{"formula": "indium gallium phosphide In2GaP3", "sg": "#119", "case": "(100)-oriented surface, film thickness 6.1 Å", "xc": "DFT (PBEsol)", "mean nearest-neighbor separation [angstrom]": 2.449, "z_max − z_min of the slab's atomic positions [angstrom]": 4.616, "smallest interatomic separation [angstrom]": 2.357}
{"formula": "tin lead selenide SnPbSe2", "case": "two-dimensional crystal", "xc": "hybrid DFT (HSE06)", "remark": "doubtful: it includes the strain energy of another functional's geometry", "mixing energy relative to isostructural SnSe and PbSe sheets [meV/atom]": 1.610}
{"formula": "intermetallic MgCuAg", "sg": "#74", "xc": "DFT-LDA", "cell volume per atom [Å^3/atom]": 15.7}
{"formula": "Cd3Se2Te", "sg": "#156", "case": "(11-20)-oriented surface, film thickness 4.5 Å", "xc": "HSE06@PBE", "electron affinity [eV]": 3.55}
{"formula": "Sn3S4TeSe", "sg": "#156", "xc": "DFT (PBE)", "remark": "doubtful: it includes the strain energy of another functional's geometry", "ΔE_mix vs. P3m1 Sn3S4Se2 and P3m1 Sn3S4Te2 [meV/atom]": 0.100}
{"formula": "europium iron arsenide EuFe2As2", "sg": "#139", "case": "neutral As vacancy, 25-site supercell", "xc": "DFT (PBEsol)", "remark": "doubtful", "average DOS within approximately ±0.4 eV of the Fermi level [states/eV per atom]": 1.755, "spin polarisation of the electronic states near the Fermi level [%]": 55.78, "total spin magnetic moment of the cell [Bohr magnetons]": 38.47, "largest local magnetic moment (spin contribution) [Bohr magnetons]": 6.629}
{"formula": "Al4SiO8", "sg": "#12", "case": "(001)-oriented surface, film thickness 22.1 Å", "xc": "DFT (PBEsol)", "mean nearest-neighbor separation [angstrom]": 1.776, "z_max − z_min of the slab's atomic positions [angstrom]": 21.55, "smallest interatomic separation [angstrom]": 1.731}
{"formula": "tungsten molybdenum silicide W2MoSi6", "case": "(100)-oriented film, film thickness ca. 12 Å, Miller indices {112} in the underlying tetragonal lattice, As substitution at the outermost Si positions", "xc": "DFT (PBEsol)", "mean nearest-neighbor separation [angstrom]": 2.519, "thickness between the outermost atoms [angstrom]": 11.41, "separation between a replacement atom and the closest atom in the rest of the thin film [angstrom]": 2.443}
{"formula": "body-centered cubic Nb", "measured": "volume = 18.56 Å³/atom (diffraction)", "xc": "DFT (PBEsol)", "cell volume per atom [Å^3/atom]": 17.4}
{"formula": "intermetallic HfCd", "sg": "#129", "case": "(110)-oriented surface, film thickness 6.4 Å", "xc": "DFT (PBEsol)", "remark": "doubtful", "average DOS within approximately ±0.2 eV of the Fermi level [states/eV per atom]": 1.171}
{"formula": "lead telluride PbTe", "sg": "#194", "case": "(010)-oriented surface, film thickness 7.7 Å", "xc": "DFT (PBEsol)", "surface formation energy [J m-2]": 0.28}
{"formula": "hafnium niobium carbide HfNbC2", "sg": "#166", "case": "(11-20)-oriented surface, film thickness 9.7 Å", "xc": "SevenNet-0 (machine-learned potential)", "surface formation energy [J m-2]": 2.86}
{"formula": "tetradymite-type Sb2SeTe2", "case": "neutral Te-on-Se antisite, +2% biaxial (0001) strain, 35-atom supercell, elemental reference states", "xc": "PBE+D3(BJ)", "formation energy [eV]": 0.42}
{"formula": "MoGeSi", "sg": "I4mm", "case": "(110) surface, 9.1 Å film", "xc": "DFT (PBE)", "average DOS within approximately ±0.2 eV of the Fermi level [states/eV per atom]": 0.516}
{"formula": "intermetallic TiTaRu4Al2", "sg": "#166", "case": "(11-20)-oriented surface, film thickness 10.7 Å", "xc": "DFT (r2SCAN)", "remark": "doubtful: it includes the strain energy of another functional's geometry", "surface formation energy [J m-2]": 2.68}
{"formula": "ordered GeI0.5Br1.5", "case": "two-dimensional crystal", "xc": "DFT (r2SCAN)", "remark": "doubtful: it includes the strain energy of another functional's geometry", "mixing energy relative to isostructural GeI2 and GeBr2 sheets [meV/atom]": 2.684}
{"formula": "intermetallic Cr3Fe3Ir2", "sg": "#187", "case": "Ni substitutional on Fe, 1 in every 9 substituted", "xc": "r2SCAN+SOC", "average DOS within approximately ±0.4 eV of the Fermi level [states/eV per atom]": 0.977}
{"formula": "Ir2AlGa", "sg": "P4/mmm", "xc": "DFT-LDA", "computed band gap [eV]": 0.00}
{"formula": "zinc-blende AlP", "sg": "F-43m", "measured": "a = 5.46 Å (300 K), density = 2.4 g/cm³ (cubic, 300 K)", "xc": "DFT (PBEsol)", "lattice constant a [angstrom]": 5.468, "ρ [g cm⁻³]": 2.355, "mean nearest-neighbor separation [angstrom]": 2.368, "mean interatomic distance between phosphorus and its 4 nearest neighbouring atoms [angstrom]": 2.368}
{"formula": "NbTiN2", "sg": "P3m1", "xc": "DFT (PBE)", "computed band gap [eV]": 0.00}
{"formula": "Cd2As3I", "sg": "#15", "case": "(001)-oriented surface, film thickness 11.7 Å", "xc": "DFT (PBEsol)", "valence band maximum below the vacuum level [eV]": 4.86}
{"formula": "L12 MnNi3", "sg": "Pm-3m", "xc": "DFT (PBEsol)", "remark": "doubtful", "⟨v_F⟩ [10⁵ m/s]": 2.294}
{"formula": "indium aluminum antimonide In2AlSb3", "sg": "#119", "case": "(100)-oriented surface, film thickness 4.5 Å", "xc": "DFT (PBEsol)", "valence band maximum below the vacuum level [eV]": 4.87}
{"formula": "BiSbSeTe2", "sg": "#6", "xc": "PBEsol+D3", "computed band gap [eV]": 0.25}